DFT results

δ-TiH2 [Fm-3m] | DFT-PBEsol (remark: without LO-TO splitting) | highest optical phonon frequency at Γ 1311 cm-1
trigonal TaTiSi [#156] | DFT-r2SCAN (remark: without LO-TO splitting) | highest optical phonon frequency at Γ 380 cm-1
cubic NbMo [#221] | SevenNet-l3i5 (machine-learned potential) (remark: without LO-TO splitting) | highest optical phonon frequency at Γ 170 cm-1
TiWN2 [P-6m2] | DFT (LDA) (remark: without LO-TO splitting) | highest optical phonon frequency at Γ 647 cm-1
rock salt SrS, at p = 8 GPa | DFT-PBEsol (remark: without LO-TO splitting) | highest optical phonon frequency at Γ 232 cm-1; vs measured: SrS (NaCl type, Fm-3m) at ambient pressure: zone-centre TO phonon = 194 cm⁻¹
trigonal ordered Sc₀.₅Al₀.₅N [#156], biaxial ε_∥ = -1.2%, (0001) plane | DFT-PBEsol (remark: without LO-TO splitting) | highest optical phonon frequency at Γ 675 cm-1
hexagonal Be [#194], at p = 6 GPa | DFT-PBE (remark: without LO-TO splitting) | highest optical phonon frequency at Γ 734 cm-1
zinc-blende ZnSe [F-43m], +2.4% biaxial strain in the (001) plane, other dimensions held | PET-MAD-S 1.6 (machine-learned potential) (remark: without LO-TO splitting) | highest optical phonon frequency at Γ 193 cm-1; vs measured: unstrained ZnSe (zinc blende, F-43m): highest zone-centre phonon = 205 cm⁻¹ (powder, 300 K, Raman scattering)
cubic NbV [#221] | DFT-PBEsol (remark: without LO-TO splitting) | highest optical phonon frequency at Γ 242 cm-1
rutile SnO₂ [#136], -3% biaxial strain parallel to (001), zero out-of-plane strain | MACE-MPA-0+D3(BJ) (machine-learned potential) (remark: without LO-TO splitting) | highest optical phonon frequency at Γ 811 cm-1; vs measured: unstrained SnO2 (rutile, P42/mnm): highest zone-centre phonon = 776 cm⁻¹ (single crystal, B2g, Raman)
rhombohedral ordered Zn₀.₅Hg₀.₅Se₀.₅Te₀.₅ [#160] | PET-OMAD-S (machine-learned potential) (remark: without LO-TO splitting) | highest optical phonon frequency at Γ 175 cm-1
orthorhombic Li₂SiO₃ [#36] | PET-OMAD-S (machine-learned potential) (remark: without LO-TO splitting) | highest optical phonon frequency at Γ 1006 cm-1
Mg2PI [R-3m] | BLYP+D3(BJ) (remark: without LO-TO splitting) | highest optical phonon frequency at Γ 320 cm-1
TaWNb2 [Fm-3m] | DFT-r2SCAN (remark: without LO-TO splitting) | highest optical phonon frequency at Γ 218 cm-1
NbRu2Ti [Fm-3m] | DFT-PBEsol (remark: without LO-TO splitting) | highest optical phonon frequency at Γ 218 cm-1
zinc-blende ZnS [F-43m], +1.5% biaxial strain in the (001) plane | DFT-PBEsol (remark: without LO-TO splitting) | highest optical phonon frequency at Γ 276 cm-1; vs measured: unstrained ZnS (F-43m): highest zone-centre phonon = 277 cm⁻¹ (Raman scattering at room temperature)
wurtzite CdS | DFT-PBEsol (remark: without LO-TO splitting) | highest optical phonon frequency at Γ 296 cm-1; vs measured: CdS (F-43m): highest zone-centre phonon = 246 cm⁻¹ (film, 4.1 nm, 100 K, in situ resonant Raman)
stishovite (SiO2) [P42/mnm] | PET-OMAD-S (machine-learned potential) (remark: without LO-TO splitting) | highest optical phonon frequency at Γ 911 cm-1; vs measured: highest zone-centre phonon = 967 cm⁻¹ (rutile (stishovite), Raman scattering)
cubic LuRu₂Sn [#225] | PET-OMAD-S (machine-learned potential) (remark: without LO-TO splitting) | highest optical phonon frequency at Γ 172 cm-1
B2 MgAg [#221], at p = 5 GPa | DFT-PBEsol (remark: without LO-TO splitting) | highest optical phonon frequency at Γ 233 cm-1
tetragonal ordered HgSe₀.₂₅Te₀.₇₅ [#115] | Stillinger-Weber (force field) (remark: without LO-TO splitting) | highest optical phonon frequency at Γ 201 cm-1
rock salt TiN [#225], +1.6% uniaxial deformation along [111] | PET-OMAD-S (machine-learned potential) (remark: without LO-TO splitting) | highest optical phonon frequency at Γ 528 cm-1
hexagonal close-packed Mg | DFT-r2SCAN (remark: without LO-TO splitting) | highest optical phonon frequency at Γ 264 cm-1; vs measured: highest zone-centre phonon = 7.23 THz, or 241 cm⁻¹ (hcp, 290 K, Γ3+ mode, from force-constant fit to measured phonon data)
BaB6 [Pm-3m] | DFT-PBEsol (remark: without LO-TO splitting) | highest optical phonon frequency at Γ 1151 cm-1